Computed values

* SrSn2P2 (P-3m1): PBEsol (remark: without LO-TO splitting) highest zone-center phonon frequency 252 cm-1
* tetragonal PbTiO3 (P4mm), -2% biaxial strain in the (001) plane: PBEsol elastic constant C33 46.61 GPa, elastic constant C44 47.93 GPa, energy relative to the unstrained cell 2.948 meV/atom, mean in-plane stress, positive in tension -1.952 GPa, Poisson's ratio (Hill average) 0.267, longitudinal speed of sound in a polycrystal 4.085 km/s; vs measured: unstrained PbTiO3 (perovskite, P4mm): C44 65 GPa (300 K, Brillouin scattering); unstrained PbTiO3 (tetragonal perovskite, P4mm): Poisson's ratio 0.2; unstrained PbTiO3 (tetragonal, P4mm): C33 66 GPa
* rock-salt caesium fluoride: PBE mean electron effective mass 0.43 m_e
* W2MoC3 (P-6m2): PBEsol density of states within about 0.2 eV of the Fermi level 0.177 states/eV per atom, shear modulus (Hill average) 279.1 GPa, Young's modulus (Hill average) 678.2 GPa, elastic constant C11 700.5 GPa, elastic constant C12 244.5 GPa, elastic constant C13 185.6 GPa
* B1 burnt lime, external pressure of 12 GPa: PBEsol volume 12.4 Å³/atom; vs measured: CaO (Fm-3m) at ambient pressure: volume 13.92 Å³/atom (300 K, diffraction)
* ordered Hf0.25Ti0.75N (P-6m2): PBEsol density of states within about 0.2 eV of the Fermi level 0.325 states/eV per atom
* zinc-blende ZnS, external pressure of 1.5 GPa: r²SCAN hole mass (harmonic mean over directions) 0.395 m_e; vs measured: ZnS (zincblende, F-43m) at ambient pressure: hole mass 0.59 m_e (300 K)
* YGaPb (F-43m): LDA (remark: without LO-TO splitting) highest zone-center phonon frequency 166 cm-1
* NiSi2 (Fm-3m), at 8 GPa: GFN1-xTB (tight binding) volume 14.0 Å³/atom; vs measured: NiSi2 (Fm-3m) at ambient pressure: volume 13.17 Å³/atom (diffraction)
* ZrNb3C4 (Pmmm): PET-MAD-S 1.6 (machine-learned potential) formation energy -0.78 eV/atom
* TiSi2C3 (I-4m2), +3% isotropic strain within the (001) plane: PBE volume 11.8 Å³/atom
* TiCuAl (I4mm): PBEsol elastic constant C13 111.0 GPa, elastic constant C33 183.6 GPa, elastic constant C44 111.8 GPa, Drude plasma energy (mean over directions) 3.795 eV, Drude plasma energy (in the basal plane) 3.578 eV, Drude plasma energy (along c) 4.197 eV